Simulation summary

gallium(II) bromide in Pnna was studied in r²SCAN+rVV10, where its formation energy equals -0.82 eV/atom.
Cs<sub>2</sub>O<sub>6</sub>SiTe in P-31c was studied in r²SCAN+rVV10, where its formation energy equals -1.92 eV/atom.
NiSi<sub>2</sub>Sr in Cmcm was studied in r2SCAN meta-GGA, where its formation energy equals -0.52 eV/atom.
Within r2SCAN meta-GGA, Rh2TiSn in I4/mmm is found to have a formation energy of -0.78 eV/atom.
CoLi<sub>2</sub>O<sub>3</sub> in Cmc2<sub>1</sub> was studied in r²SCAN+U, where its formation energy equals -1.55 eV/atom.
Li<sub>2</sub>O<sub>4</sub>ScY in I-4m2 was studied in r²SCANh, where its formation energy equals -3.19 eV/atom.
Within r2SCAN meta-GGA, Hf<sub>5</sub>Pd<sub>3</sub> in P6<sub>3</sub>/mcm is found to have a formation energy of -0.44 eV/atom.
B<sub>2</sub>Ir<sub>5</sub>La<sub>2</sub> in R-3m was studied in r2SCAN meta-GGA, where its formation energy equals -0.77 eV/atom.
Within r²SCAN+U, potassium metatitanate in Cmc2<sub>1</sub> (non-spin-polarized) is found to have a formation energy of -2.62 eV/atom. Measurements on K2TiO3 (Cmcm) find a formation enthalpy of -1610 kJ/mol, or -2.781 eV/atom.
thallous iodate in R3m was studied in HSE06 hybrid DFT, where its formation energy equals -0.42 eV/atom. Measurements on it find a formation enthalpy of -267.4 kJ/mol (298.15 K, evaluated thermochemical data).
Within DFT (PBE), TaWB2 in Pnma is found to have a formation energy of -0.60 eV/atom.
potassium fluoride in Fm-3m was studied in r2SCAN meta-GGA, where its formation energy equals -2.92 eV/atom. In the lab, it shows a formation enthalpy of -134.46 kcal/mol (rock-salt).
BiCa<sub>3</sub>I<sub>3</sub>S<sub>3</sub> in R-3m was studied in r²SCAN+rVV10, where its formation energy equals -1.65 eV/atom.
GeLiO<sub>4</sub>Rh in Imma was studied in r2SCAN meta-GGA, where its formation energy equals -1.68 eV/atom.
La3Nb2N6 in I4/mmm was studied in r2SCAN meta-GGA, where its formation energy equals -1.56 eV/atom.
AlAuMn<sub>4</sub> in P4/mmm was studied in r2SCAN meta-GGA, where its formation energy equals -0.26 eV/atom.
Cr<sub>2</sub>Fe<sub>2</sub>O<sub>9</sub> in C2/m was studied in r²SCAN+U, where its formation energy equals -1.57 eV/atom.
Within DFT (PBE), CrF<sub>6</sub>Mn in P-1 is found to have a formation energy of -2.51 eV/atom.
Within HSE06 hybrid DFT, barium hexafluoroplumbate(IV) in R-3m is found to have a formation energy of -2.79 eV/atom.
O<sub>13</sub>S<sub>3</sub>Si<sub>2</sub> in R-3c was studied in r2SCAN meta-GGA, where its formation energy equals -1.75 eV/atom.
antiperovskite Fe<sub>3</sub>NSn in Pm-3m was studied in r2SCAN meta-GGA, where its formation energy equals 0.08 eV/atom.
Within r2SCAN meta-GGA, B<sub>4</sub>MoV in P2<sub>1</sub>/m is found to have a formation energy of -0.57 eV/atom.
Within r²SCAN+U, Al<sub>2</sub>CrGaO<sub>6</sub> in Cm is found to have a formation energy of -2.82 eV/atom.
Within r2SCAN meta-GGA, LaNbOSi in P4/nmm is found to have a formation energy of -1.76 eV/atom.
Bi<sub>2</sub>GeO<sub>5</sub> in Cmc2<sub>1</sub> was studied in HSE06 hybrid DFT, where its formation energy equals -1.38 eV/atom.
BaCoF<sub>6</sub> in R-3m was studied in r²SCAN+U, where its formation energy equals -2.80 eV/atom.
Within r2SCAN meta-GGA, K<sub>4</sub>O<sub>3</sub>Rb<sub>2</sub> in C2/m is found to have a formation energy of -1.12 eV/atom.
Within r²SCAN+rVV10, Ag<sub>3</sub>CsTe<sub>2</sub> in C2/m is found to have a formation energy of -0.48 eV/atom.
norrishite (KLiMn<sub>2</sub>O<sub>12</sub>Si<sub>4</sub>) was studied in r²SCAN+U, where its formation energy equals -2.76 eV/atom.
Ag<sub>2</sub>Ba<sub>2</sub>Pd<sub>15</sub> in R-3m was studied in r2SCAN meta-GGA, where its formation energy equals -0.23 eV/atom.
Within r2SCAN meta-GGA, MnPtY in P6<sub>3</sub>/mmc is found to have a formation energy of -0.77 eV/atom.
At<sub>4</sub>BeIn<sub>2</sub> in P2<sub>1</sub> was studied in r²SCAN+rVV10, where its formation energy equals -0.37 eV/atom.